Computed values

Q: What does DFT-r2SCAN give for hcp Ag in P63/mmc?
A: The volume is 17 Å3/atom.
In experiments on Ag (P63/mmc), the volume is 17.81 Å³/atom (diffraction).

Q: What does PW91 give for Ga$_{4}$PAs$_{3}$ in Pc (+3% (010) biaxial strain)?
A: The volume is 24 Å3/atom.